According to EV93, Al3Ga2InP6 (P-4m2) (at 0.5 GPa) has a theoretical smallest valence-to-conduction band gap at the same k-point of 2.105 eV. As measured, ZnGeN2 (Pna21) has a band gap of 3.2 eV. According to HSE06, ZnGeN2 (R-3m) has a theoretical smallest valence-to-conduction band gap at the same k-point of 2.456 eV and a direction-averaged hole mass mh (harmonic mean) of 0.596 m_e. According to HSE06+D3, GaBr2I (C2/m) has a theoretical smallest valence-to-conduction band gap at the same k-point of 3.952 eV. According to r2SCANh, In4AlAs5 (R3m) has a theoretical smallest valence-to-conduction band gap at the same k-point of 0.896 eV. When CdS (P63mc) is measured, the band gap is 2.42 eV (wurtzite, at Γ). At the LDA level, wurtzite CdS shows a theoretical smallest valence-to-conduction band gap at the same k-point of 0.878 eV. At the HSE06 level, ordered Sc0.75Ga0.25N (Pmmm) shows a theoretical smallest valence-to-conduction band gap at the same k-point of 1.576 eV. In experiments on unstrained CdGeAs2 (chalcopyrite, I-42d), the band gap is 0.53 eV (298 K). According to B1WC, chalcopyrite CdGeAs2 (I-42d) (+1.5% uniaxial strain along [110]) has a theoretical smallest valence-to-conduction band gap at the same k-point of 0.397 eV. Experimentally, SrNb2O6 (P21/c) has a band gap of 4.18 eV (powder, UV-vis diffuse reflectance absorption edge). According to RS-DDH, SrNb2O6 (C2/m) has a theoretical smallest valence-to-conduction band gap at the same k-point of 5.988 eV. According to HSE06, ordered Rb2Te0.5Se0.5S2 (Cm) (constrained to the Cs4TeSeS4 lattice) has a theoretical smallest valence-to-conduction band gap at the same k-point of 2.081 eV. According to DD-RSH-CAM, NbS2F2 (P-1) (at 4 GPa) has a theoretical smallest valence-to-conduction band gap at the same k-point of 3.402 eV. At the r2SCANh+SOC level, Rb2ThPbSeS3 (Pm) (on the lattice of K2ThPbSeS3) shows a theoretical smallest valence-to-conduction band gap at the same k-point of 2.813 eV. According to LDA, ordered SnZnSTe0.5Se0.5 (Pm) has a theoretical smallest valence-to-conduction band gap at the same k-point of 0.784 eV. According to GLLB-SC, HfSnO4 (I-4m2) (+0.8% biaxial strain in the (110) plane) has a theoretical smallest valence-to-conduction band gap at the same k-point of 6.056 eV. In the lab, N2 (Pa-3) shows an optical gap of 8.5 eV (film, 6 K, VUV absorption). According to DD-PBE0, N (P63/mmc) (+3% uniaxial strain parallel to [11-20]) has a theoretical smallest valence-to-conduction band gap at the same k-point of 14.58 eV. At the evGW@r2SCAN level, Cs2MgTiTe4 (I-42m) shows a theoretical smallest valence-to-conduction band gap at the same k-point of 3.640 eV. According to HSE06, AlRb2H5 (P4/mmm) has a theoretical smallest valence-to-conduction band gap at the same k-point of 3.679 eV, a direction-averaged hole mass mh (harmonic mean) of 0.980 m_e, a GH of 14.84 GPa, a modulus of elasticity (Hill average) of 35.61 GPa, a stiffness matrix element C11 of 41.56 GPa and a stiffness matrix element C12 of 1.21 GPa.